Computed values

Compound & Space group & Case & Method & Remark & Formation energy from the elements [eV per atom] & experiment \\
\hline
XA-type Fe2NiAl & - & - & LDA & doubtful: it includes the strain energy of another functional's geometry & -0.26 & - \\
Al6BiSbTe4 & P4/nmm & 2 + 2 superlattice & PET-OMAD-S (machine-learned potential) & - & -0.14 & - \\
LaAu2Sn2 & P4/nmm & - & PET-MAD-S 1.6 (machine-learned potential) & - & -0.64 & - \\
CaRhSi & P4/nmm & - & HSE06 & doubtful: it includes the strain energy of another functional's geometry & -0.95 & - \\
Sr3Pb3N2Bi2 & P-6m2 & 1 + 1 superlattice & PBEsol & - & -0.40 & - \\
Ti3Si & Pmmn & - & PET-MAD-S 1.6 (machine-learned potential) & - & -0.51 & - \\
BaAg2 & P6/mmm & - & MS2 & doubtful: it includes the strain energy of another functional's geometry & -0.21 & - \\
chalcopyrite CuInSe2 & I-42d & - & PET-OMat-S (machine-learned potential) & - & -0.44 & formation enthalpy -200 kJ/mol, or -0.52 eV/atom \\
CsCl-type MgY & - & - & TM & doubtful: it includes the strain energy of another functional's geometry & -0.13 & formation enthalpy -25.2 kJ/mol (powder) \\
Cd2ScN & R-3m & - & RPA@r²SCAN & - & 0.34 & - \\
WV2Re2Al & Pm & 2 + 2 superlattice & r2SCAN & - & -0.07 & - \\
Co2Al2Ge & P-3m1 & - & SevenNet-l3i5 (machine-learned potential) & - & -0.49 & - \\
Na4SiGeO6 & Cm & 1 + 1 superlattice & SOGGA & - & -2.08 & - \\
Sc2Cu4Al3Ga3 & P6/mmm & 2 + 2 superlattice & PET-OMAD-S (machine-learned potential) & - & -0.34 & - \\
WPtRhCo & Ama2 & 1 + 1 superlattice & r²SCAN+rVV10 & doubtful: it includes the strain energy of another functional's geometry & -0.17 & - \\
AgScS2 & I-42d & - & WC & doubtful: it includes the strain energy of another functional's geometry & -1.11 & - \\
HfZrNi2Cu2Al2 & P3m1 & 1 + 1 superlattice & r2SCAN & - & -0.52 & - \\
Y2CuAgO4 & P-3m1 & 2 + 2 superlattice & BEEF-vdW & - & -2.43 & - \\
CsRbHfF4Br2 & Cm & 1 + 1 superlattice & PET-MAD-S 1.6+D3(BJ) (machine-learned potential) & doubtful: it relaxed to a cell whose proportions differ from the given one's by over 8% & -3.18 & - \\
LiPdAu & Imma & 1 + 1 superlattice & MS0 & - & -0.37 & - \\
Fe3AlSi2 & P4/mmm & - & PET-OMat-S (machine-learned potential) & - & -0.49 & - \\
MoWSiGe3 & Amm2 & 1 + 1 superlattice & SCAN & doubtful: it includes the strain energy of another functional's geometry & -0.13 & - \\
MgCdZn2Se4 & Pmm2 & - & r2SCAN & - & -0.97 & - \\
TaMoRu2Si2 & Pmm2 & 1 + 1 superlattice & r2SCAN & - & -0.43 & - \\
Nb6CoRh & Pm-3 & 1 + 1 superlattice & HSE06 & - & -0.13 & - \\
VWB2 & Imm2 & - & PBEsol & - & 0.06 & - \\
Pt4CuAuIn2 & P4/nmm & 2 + 2 superlattice & LDA & doubtful: it includes the strain energy of another functional's geometry & -0.29 & - \\
TaVPd & P21/m & 2 + 2 superlattice & PBEsol & - & -0.19 & - \\
MoCoRhGa & P4/mmm & 2 + 2 superlattice & PBEsol & - & -0.23 & - \\
BaSrC4 & C2/m & 2 + 2 superlattice & PBEsol & - & 0.12 & - \\
KGdS2 & R-3m & - & r2SCAN & doubtful: it includes the strain energy of another functional's geometry & -2.14 & - \\
Pb3Se2I2 & C2/m & - & PBEsol & - & -0.64 & - \\